Simulation summary

| Crystal | Symmetry | System | Theory | Volume [Å³ per atom] | experiment |
|---|---|---|---|---|---|
| Mn2AlO4 | Imma | +0.5% biaxial strain in the (001) plane | PBE | 11 | - |
| Sc2O3 | R3m | - | rigid-ion Morse (force field) | 13 | Sc2O3 (Ia-3): volume = 11.96 Å³/atom (diffraction) |